crystal, space group, case, experimental value, functional, remark, result
Mo2W, Fmmm, -, -, GGA-PBE, -, theoretical density 13.05 g cm⁻³; average nearest-neighbor distance 2.742 Å; cell length a 3.171 Å; lattice parameter b 4.486 Å; lattice parameter c 13.44 Å; average distance from the W site to its 8 nearest neighbors 2.747 Å
ordered Zr0.5Ti1.5VN3, Pmm2, -, -, GGA-PBE, -, average DOS within approximately ±0.4 eV of the Fermi level 0.575 states/eV per atom
Pd2CoFe, Fm-3m, -, -, GGA-PBEsol, -, largest on-site spin moment 3.062 Bohr magnetons
TiMo2NbO8, C2/m, -, -, PET-OMat-S (machine-learned potential), not the ground state, lowest zone-center optical phonon frequency (negative if imaginary) -673.3 cm-1
nickel monosilicide (NiSi), Pmmn, -, -, PW91, -, average DOS within approximately ±0.2 eV of the Fermi level 0.275 states/eV per atom; average band velocity magnitude at EF 5.843 10⁵ m/s
zinc-blende boron monophosphide, -, -, band gap 2.0 eV (300 K), HSEsol, -, calculated VBM–CBM gap 1.91 eV
tetragonal calcium dichloride, -, -, -, GLLB-SC, -, me* 0.48 m₀
NiOCl, -, two-dimensional (2D) nanosheet, -, revPBE, -, calculated VBM–CBM gap 0.00 eV
Ge5C7, Cm, at 4 GPa, -, r²SCAN, -, calculated VBM–CBM gap 0.00 eV
rhombohedral barium metatitanate, -, +1.6% biaxial strain in the (10-10) plane, "unstrained BaTiO3 (R3m): highest zone-centre phonon 522 cm⁻¹ (single crystal, Raman scattering)", rigid-ion Morse (force field), doubtful; without LO-TO splitting, highest phonon wavenumber at q = 0 (without LO–TO splitting) 640 cm-1
ordered W0.5Mo0.5O3, P4cc, +0.75% uniaxial strain along [001], -, AM05, doubtful, directional harmonic mean hole mass ⟨1/mh*⟩⁻¹ 1.786 m₀
LiMg7, P-6m2, -1.5% biaxial strain in the (0001) plane, -, GGA-PBEsol, -, volume 21.5 Å³ per atom
NiCoFe2, P4/mmm, -0.5% biaxial strain in the (001) plane, -, GGA-PBE, -, average DOS within approximately ±0.2 eV of the Fermi level 1.207 states/eV per atom; electron spin polarization in an energy window around EF -73.31 %; largest on-site spin moment 2.817 Bohr magnetons; E_strain 0.183 meV per atom; ⟨σ∥⟩ (tension positive) -0.510 GPa
vanadium(IV) sulfide (VS2), P-3m1, -, -, PBE+D3(BJ), -, elastic modulus C13 17.89 GPa; elastic modulus C33 56.41 GPa; elastic modulus C44 26.42 GPa; VRH Poisson's ratio 0.181
ordered SnZr0.5Ti0.5O3, P4/mmm, -, -, SevenNet-l3i5 (machine-learned potential), -, lowest zone-center optical phonon frequency (negative if imaginary) -255.7 cm-1
V3Zr2N5, R-3m, "-2.25% uniaxial strain along [0001], other dimensions held", -, GGA-PBE, -, total magnetic moment per atom 0.00 Bohr magnetons per atom
InAl2N3, P3m1, -, -, optB88-vdW, -, volume 12.5 Å³ per atom
Ga3B2N5, I-4m2, -, -, r²SCAN, -, cell length a 2.891 Å; lattice parameter c 21.53 Å; theoretical density 5.550 g cm⁻³; average nearest-neighbor distance 1.761 Å; shortest bond length from N to its first coordination sphere 1.669 Å; longest N–X distance (X = first-shell neighbor) 1.895 Å
Hf2Cr4Si5, Ibam, -, -, GGA-PBE, -, largest on-site spin moment 0.000 Bohr magnetons
GeTi3O8, P-4m2, on the lattice of HfTi3O8, -, GW (G₀W₀@PBEsol), -, calculated smallest valence-to-conduction band gap at the same k-point 3.798 eV
gallium mononitride (GaN), -, two-dimensional (2D) nanosheet, -, GGA-PBEsol, -, electron affinity χ 3.05 eV
AgP2BiTe6, -, sheet, -, revPBE+D3(BJ), doubtful, electron affinity χ 3.72 eV
indium metal (In), Pmmn, at 1 GPa, -, GGA-PBE, -, average DOS within approximately ±0.4 eV of the Fermi level 0.450 states/eV per atom; enthalpy with the Pm-3m phase taken as zero -109.6 meV per atom
greenockite (cadmium monosulfide), -, +2% biaxial strain in the (10-10) plane, "CdS (F-43m): highest zone-centre phonon 246 cm⁻¹ (film, 4.1 nm, 100 K, in situ resonant Raman)", GGA-PBEsol, without LO-TO splitting, highest phonon wavenumber at q = 0 (without LO–TO splitting) 287 cm-1
fluorite-type cobalt disilicide, Fm-3m, -1.2% uniaxial strain along [111], "unstrained CoSi2 (CaF2 structure, Fm-3m): a = 5.356 Å (298 K); unstrained CoSi2 (cubic, Fm-3m): density 4.9 g/cm³ (298 K)", GGA-PBEsol, -, cell length a 5.303 Å; theoretical density 5.126 g cm⁻³; average nearest-neighbor distance 2.286 Å; shortest bond length from Co to its first coordination sphere 2.286 Å; longest Co–X distance (X = first-shell neighbor) 2.300 Å; mean lateral strain ε_lat 0.338 %
ordered In0.5Al0.5As0.5Sb0.5, R3m, -, -, vdW-DF-C09, -, formation energy from the elements -0.15 eV atom⁻¹
ordered CuS0.75Se0.25, P3m1, -, -, GGA-PBE, -, formation energy from the elements -0.16 eV atom⁻¹
Nb2TaZrN4, Pmm2, -, -, PET-MAD-S 1.6 (machine-learned potential), -, volume 11.0 Å³ per atom
VTaTiSi6, P2, "-3% biaxial strain in the (001) plane, other dimensions held", -, SCAN, -, calculated VBM–CBM gap 0.00 eV
ordered Ca0.5Sr0.5ZrO3, Pmm2, -, -, MACE-MPA-0 (machine-learned potential), -, volume 14.9 Å³ per atom
W2V2CN3, Pmm2, -1% biaxial strain in the (001) plane, -, r²SCAN, -, average DOS within approximately ±0.2 eV of the Fermi level 0.274 states/eV per atom
Nb4FeS8, F-43m, -, -, r²SCAN, doubtful: it includes the strain energy of another functional's geometry, formation energy from the elements -1.12 eV atom⁻¹